With DFT-r2SCAN, we obtain for wolframite-type NiMoO4 in P2/c (+0.8% uniaxial strain along [010]) a magnetization M of 0.33 μB per atom.
Calculations on GeSb2S4 in R3m, #160 (-0.8% biaxial strain in the (0001) plane) with rev-vdW-DF2 yield an E_strained − E_unstrained of 1.077 meV/atom and an average in-plane stress (σ_xx + σ_yy)/2 (tensile > 0) of -0.848 GPa.
With DFT-PBEsol, we obtain for BeZn2SeTe2 in P3m1, #156 a formation energy of -0.46 eV/atom.
Calculations on TiRu2Pt intermetallic in P4/mmm, #123 with DFT (LDA) yield a DOS near E_F (about ±0.2 eV) of 1.024 states/eV per atom and a mean Fermi speed of 4.113 10⁵ m/s.
As measured, WO3 (P6/mmm) has a band gap of 2.81 eV (nanostructure, UV-vis diffuse reflectance). Calculations on hexagonal tungstic oxide in P6/mmm, #191 (+2.25% shear strain between [1-100] and [0001]) with DD-PBE0 yield a calculated band gap E_g of 1.49 eV.
With SevenNet-0 (machine-learned potential), we obtain for SnCd2S2Se in I4mm (+0.75% biaxial strain in the (110) plane) (remark: doubtful: it relaxed to a cell whose proportions differ from the given one's by over 8%) a volume per atom of 24.4 Å³ per atom.
As measured, C6H2F4 (P21/c) at ambient pressure has a volume of 11.81 Å³/atom (173 K, diffraction). With rVV10, we obtain for tetrafluorobenzene in P2_1/c, #14 (at 2 GPa) a volume per atom of 9.8 Å³ per atom.
With r2SCAN0, we obtain for rubidium erbium sulfide (RbErS2) in R-3m, #166 (+2% uniaxial strain along [1-100]) a maximum atom-resolved spin moment of 2.954 μB.